First-principles data

## tetragonal Fe₄CoRhSi₂ (P4̄m2, #115)
r²SCAN results
mean interband ε2 from 800 to 2500 nm: 21

## orthorhombic TaCuAl (Amm2, #38)
r²SCAN results
elastic constant (C11): 335 GPa
elastic constant (C12): 106 GPa
elastic constant (C13): 114 GPa
elastic constant (C22): 332 GPa
elastic constant (C23): 100 GPa
elastic constant (C33): 347 GPa

## monoclinic NaIrCl₄ (C2/m, #12)
r2SCAN+rVV10 shifted to the HSE06 gap results
refractive index at long wavelengths: 2.00
electronic permittivity: 3.99
refractive index at 589 nm: 2.06
birefringence at long wavelengths: 0.164
birefringence at 589 nm: 0.184
Abbe number: 19

## tetragonal Cs₂CaMgBi₂ (P4̄m2, #115)
r2SCAN shifted to the HSE06 gap+SOC results
calculated onset above band gap: 0.30 eV
onset of direct absorption at 10 per μm: 1.96 eV
direct absorption at 589 nm: 16 per μm
efficiency of an ideal solar cell 0.5 μm thick by direct absorption: 20.6 %

## trigonal Ba₂SeICl (P3m1, #156)
r2SCAN+rVV10 results
electron density of states mass: 0.59 m_e
effective density of conduction states at 300 K: 1.1e+19 per cm³
distance to the next conduction band: 0.27 eV
hole mass: 7.3 m_e
hole density of states mass: 21 m_e
effective density of valence states at 300 K: 2.4e+21 per cm³

## orthorhombic K₃Na₂SnP₃ (Cmce, #64)
r2SCAN+rVV10 shifted to the HSE06 gap results
refractive index at 589 nm (along a): 3.02
refractive index at 589 nm (along b): 2.94
refractive index at 589 nm (along c): 2.90

## monoclinic Li₂ScNpSe₄ (P2/m, #10)
r²SCAN results
field gradient Vzz (Sc): -0.68 ×10²¹ V/m²
field gradient's asymmetry (Sc): 0.67
quadrupole coupling size (Sc): 3.64 MHz
highest NQR line (Sc): 0.743 MHz

## BaYAuSi3 (Fmmm)
r²SCAN results
electrons per atom (filled shells, Si 3p): 3.3
band centre from the Fermi level (filled shells, Si 3p): -3.33 eV

## rhombohedral SbI₃
r2SCAN+SOC results
valence spin splitting: 0.00 meV
valence spin splitting coefficient α: 0.00 eV Å
conduction spin splitting: 0.00 meV
conduction spin splitting coefficient α: 0.00 eV Å

## orthorhombic La₃Ni₂Ge₇ (Cmmm, #65)
r²SCAN results
permittivity at 633 nm (ε1): -4.5
permittivity at 633 nm (ε2): 21

## tetragonal MgZr₂Al (P4/mmm, #123)
r²SCAN results
interband ε2 (3 eV): 17
interband ε2 (5 eV): 6.6

## Ca2CdOsO6 (R3)
HSE results
calculated band gap: 1.00 eV

## Ca3Fe2O6 (I4/mmm)
r2SCAN+U results
elastic constant (C11): 193 GPa
elastic constant (C12): 152 GPa
elastic constant (C13): 72.0 GPa
elastic constant (C33): 227 GPa
elastic constant (C44): 54.5 GPa
elastic constant (C66): 105 GPa

## cubic TiRuTe (F4̄3m, #216)
r²SCAN results
electron density of states mass: 1.4 m_e
effective density of conduction states at 300 K: 4.2e+19 per cm³
distance to the next conduction band: 0.67 eV
hole mass: 0.85 m_e
hole density of states mass: 3.0 m_e
effective density of valence states at 300 K: 1.3e+20 per cm³

## perovskite SrGeO₃
r²SCAN results
volume: 11.0 Å³ per atom
lab value: SrGeO3 (C2/c): volume 15.91 Å³/atom (293 K, diffraction)

## ZrCoNiGa (F-43m)
r²SCAN results
magnetisation: 0.41 T
spin polarisation at Fermi level: 86 %